## HfTiZr2O8 (space group I-42m), +0.75% uniaxial strain along [001]
DFT-PBE results
volume: 11 Å³ per atom

## orthorhombic ordered Sn0.5Ge0.25Si0.25O2 (space group Cmm2), under biaxial strain of +2% in the (001) plane, other dimensions fixed
AM05 results
mean electron effective mass: 0.18 electron masses

## monoclinic hafnium tantalum niobium nitride HfTaNb2N4 (space group P2/m), at p = 5 GPa
DFT-PBEsol results
density of states within about 0.2 eV of the Fermi level: 0.385 states/eV per atom

## hexagonal intermetallic WAl2 (space group P6_3/mmc)
MACE-MPA-0 (machine-learned potential) results
formation energy: 0.4 eV per atom

## tetragonal K2CoP2O7 (space group P-42_1m)
PBE+U results
net magnetic moment: 0.0 μB per atom

## TiSiTe, sheet
DFT (LDA) results
calculated band gap: 0.0 eV

## AlP (aluminum monophosphide), sheet
DFT (r2SCAN) results
calculated band gap: 2.8 eV

## rhombohedral ordered ZnS0.5Se0.5 (space group R3m), at p = 3 GPa
DFT-PBE results
remark: without LO-TO splitting
highest zone-center phonon frequency: 304 cm⁻¹

## cubic BaMoO3
DFT (r2SCAN) results
Poisson's ratio (Hill average): 0.278
longitudinal speed of sound in a polycrystal: 6.818 km/s
transverse speed of sound in a polycrystal: 3.780 km/s
elastic Debye temperature: 530.4 K

## trigonal cadmium magnesium sulfide Cd2MgS3 (space group P3m1), under biaxial strain of +3.6% in the (0001) plane, other dimensions fixed
WC results
mean electron effective mass: 0.15 electron masses

## monoclinic ordered Mg0.375Zn0.625Te (space group Pm)
PET-MAD-S 1.6 (machine-learned potential) results
formation energy: -0.8 eV per atom

## ordered Zn0.5Hg0.5Br2, sheet, biaxial in-plane strain ε = +2.4%
DFT-PBE results
remark: without LO-TO splitting
highest zone-center phonon frequency: 143 cm⁻¹

## CuPt-ordered In0.5Ga0.5As (space group R3m), (0001) plane strained biaxially by -0.5%
DFT-PBEsol results
energy relative to the unstrained cell: 0.650 meV/atom
mean in-plane stress, positive in tension: -0.683 GPa

## cubic Ni (nickel) (space group Fm-3m)
DFT (LDA) results
volume: 10 Å³ per atom
experimental value: volume 10.94 Å³/atom (diffraction)

## Li2GeO3 (space group Cmc21), -0.5% biaxial strain in the (010) plane
rigid-ion Morse (force field) results
remark: without LO-TO splitting
highest zone-center phonon frequency: 914 cm⁻¹

## Ge3Si3N8 (space group Imm2), -1.5% uniaxial strain along [100]
DFT-PBE results
calculated smallest direct gap: 2.182 eV

## monoclinic ordered Hf0.25Ti0.75O2 (space group C2/m)
DFT-PBE results
remark: doubtful
mean electron effective mass: 0.90 electron masses

## tetragonal In3P2Sb (space group I-4m2)
MACE-MPA-0 (machine-learned potential) results
shear modulus (Hill average): 22.49 GPa
Young's modulus (Hill average): 59.49 GPa
elastic constant C11: 90.44 GPa
elastic constant C12: 32.08 GPa
elastic constant C13: 45.85 GPa
elastic constant C33: 74.69 GPa

## MgCdZn2S4 (space group P3m1), +3% uniaxial strain along [0001]
MACE-MPA-0 (machine-learned potential) results
energy relative to the unstrained cell: 5.658 meV/atom
uniaxial stress, positive in tension: 2.732 GPa

## tetragonal ordered LaScGe0.5Si0.5 (space group I4mm)
PET-OMAD-S (machine-learned potential) results
formation energy: -0.7 eV per atom

## ZrSe2 (space group Fm-3m)
DFT-PBE results
mean Fermi velocity: 3.296 10⁵ m/s

## monoclinic ordered Cd0.5Zn0.5S0.25Te0.75 (space group Cm)
PBE+D3 results
mean electron effective mass: 0.07 electron masses

## Sn3GeO8 (space group Cmmm), +2% uniaxial strain along [010], other dimensions held
DFT-PBEsol results
calculated smallest direct gap: 0.695 eV

## trigonal ordered In0.25Ga0.75Se0.75S0.25 (space group P3m1), (0001) plane strained biaxially by +1%
optB88-vdW results
mean electron effective mass: 0.10 electron masses